When TlYSe2 in R-3m, #166 is calculated with HSE06, the mean atomic volume is 29.2 A^3/atom.
When ZnSe in R3m is calculated with r2SCAN+D4, the mean atomic volume is 22.5 A^3/atom. In the lab, ZnSe (F-43m) shows a volume of 22.76 Å³/atom (diffraction).
We ran HSE06+D3(BJ) on SnZr3Se8 in R-3m, #166 and found that its mean atomic volume is 24.7 A^3/atom.
When Pd3Na2O4 in Immm, #71 is calculated with MS1 (remark: doubtful: the cell isn't fully relaxed), the mean atomic volume is 12.3 A^3/atom.
We ran HSE06 on Au2As in Fm-3m, #225 and found that its mean atomic volume is 20.1 A^3/atom.
When Al5Cu4Ru in P4/m, #83 is calculated with GGA-PBEsol, the mean atomic volume is 12.9 A^3/atom.
When K2GeMoN4 in I-4, #82 is calculated with HSE06, the mean atomic volume is 16.6 A^3/atom.
We ran PBEsol+D3 on trigonal selenium (ε_biax = -0.8% in the (11-20) plane) (remark: doubtful: it relaxed to a cell whose proportions differ from the given one's by over 8%) and found that its mean atomic volume is 22.8 A^3/atom. In the lab, unstrained Se (P3121) shows a volume of 27.26 Å³/atom (diffraction).
We ran AM05 on rock salt strontium oxide (under 12 GPa pressure) and found that its mean atomic volume is 15.2 A^3/atom. In experiments on SrO (Fm-3m) at ambient pressure, the volume is 17.18 Å³/atom (diffraction).
We ran rev-vdW-DF2 on Ga5PAs4 in I-4m2 and found that its mean atomic volume is 23.2 A^3/atom.
We ran r²SCAN on ordered Ba0.2Ca0.8Te in C2/m, #12 (ε_biax = -1.5% in the (001) plane) and found that its mean atomic volume is 34.0 A^3/atom.
When RbLi2PSeS3 in Cm, #8 is calculated with GGA-PBEsol, the mean atomic volume is 22.6 A^3/atom.